Simulation summary

We ran DFT (LDA) on HfTe2 (space group P-3m1) and found that its volume is 27.5 Å3/atom. We ran GFN1-xTB (tight binding) on Sn3SiGe4 (space group P3m1) and found that its volume is 27.0 Å3/atom. When Ni3O4 (space group Fd-3m) is calculated with DFT-PBEsol, the volume is 9.2 Å3/atom. We ran EAM (force field) on intermetallic FeCo3Ni (space group Cm) (-1.5% biaxial strain in the (001) plane) and found that its volume is 11.0 Å3/atom. When lanthanum bismuth iron oxide (LaBi2FeO6) (space group R3) is calculated with DFT-PBEsol, the volume is 14.7 Å3/atom. When AuGaSe2 (space group I-42m) is calculated with DFT-PBE, the volume is 24.6 Å3/atom. We ran PET-OMat-S (machine-learned potential) on zirconium platinum sulfide (Zr3PtS8) (space group R-3m) (-1% biaxial strain in the (11-20) plane) and found that its volume is 22.3 Å3/atom. When In5PAs2Sb2 (space group R3m) (+3% biaxial strain in the (0001) plane) is calculated with PET-OMat-S (machine-learned potential), the volume is 33.1 Å3/atom. We ran DFT (r2SCAN) on RbLuAsI (space group R3m) (at 4 GPa) and found that its volume is 30.7 Å3/atom. When GaVS4 (space group Cmmm) is calculated with MACE-MPA-0 (machine-learned potential), the volume is 19.0 Å3/atom. We ran GFN1-xTB (tight binding) on cobalt nickel silicide (Co2NiSi6) (space group P-3m1) and found that its volume is 14.0 Å3/atom. We ran DFT (r2SCAN) on HgZn3S3Te (space group Cm) (+1.5% uniaxial strain along [001]) and found that its volume is 23.3 Å3/atom. When strontium cerium tin oxide (Sr2CeSnO6) (space group P4/mmm) (at 6 GPa) is calculated with DFT-PBEsol, the volume is 14.5 Å3/atom. We ran PET-OMat-S (machine-learned potential) on magnesium cadmium iron oxide (Mg6CdFeO8) (space group P4/mmm) and found that its volume is 10.5 Å3/atom. When Ge4STe3 (space group Pm) (+4.5% biaxial strain in the (010) plane) is calculated with rev-vdW-DF2, the volume is 28.2 Å3/atom. We ran PET-OMAD-S (machine-learned potential) on intermetallic GaAl2 (space group I4/mmm) and found that its volume is 16.5 Å3/atom. When magnesium lanthanum bismuth oxide (MgLa2BiO6) (space group R-3) is calculated with PET-MAD-S 1.6 (machine-learned potential), the volume is 14.1 Å3/atom. When CsTiOSe (space group Pmm2) is calculated with MACE-MPA-0 (machine-learned potential), the volume is 28.4 Å3/atom. When ScMg2Se3F (space group P-6m2) (-1.5% biaxial strain in the (0001) plane) is calculated with DFT-PBEsol, the volume is 17.7 Å3/atom. When indium gallium antimonide (In3GaSb4) (space group Cm) is calculated with MACE-MPA-0 (machine-learned potential), the volume is 34.4 Å3/atom. We ran DFT-PBE on HfNbZrTiO8 (space group I-4) (+3.6% biaxial strain in the (001) plane) and found that its volume is 11.7 Å3/atom. When Te3MoO12 (space group P4/m) is calculated with MACE-MPA-0 (machine-learned potential), the volume is 13.4 Å3/atom. When Sc2GeSiO7 (space group Cm) is calculated with DFT (r2SCAN), the volume is 12.0 Å3/atom. We ran PET-OMat-S (machine-learned potential) on TaAl5C4Si2 (space group P-3m1) and found that its volume is 12.2 Å3/atom. When Zn3S2Se (space group I-4m2) (-1.5% biaxial strain in the (001) plane) is calculated with WC, the volume is 19.9 Å3/atom. When BaCl2 (space group P-62m) (-3% uniaxial strain along [0001]) is calculated with CHGNet 0.3.0 (machine-learned potential), the volume is 30.1 Å3/atom. Measurements on unstrained BaCl2 (Fm-3m) find a volume of 32.95 Å³/atom (diffraction). We ran DFT-PBE on TaAlCSi (space group R3m) and found that its volume is 13.3 Å3/atom. We ran PET-MAD-S 1.6 (machine-learned potential) on Sc6InN7 (space group R-3m) (at 2 GPa) and found that its volume is 11.3 Å3/atom. When GeSi3 (space group Pmn21) (+1.5% biaxial strain in the (001) plane) is calculated with GFN1-xTB (tight binding), the volume is 22.9 Å3/atom. We ran PET-OMat-S (machine-learned potential) on In (space group Pm-3m) and found that its volume is 30.3 Å3/atom. In the lab, In (I4/mmm) shows a volume of 26.14 Å³/atom (diffraction). When AlB3N4 (space group Pmm2) (at 3 GPa) is calculated with GFN1-xTB (tight binding), the volume is 9.9 Å3/atom. We ran DFT-PBEsol on SnGe3Si2N8 (space group Pm) and found that its volume is 12.3 Å3/atom.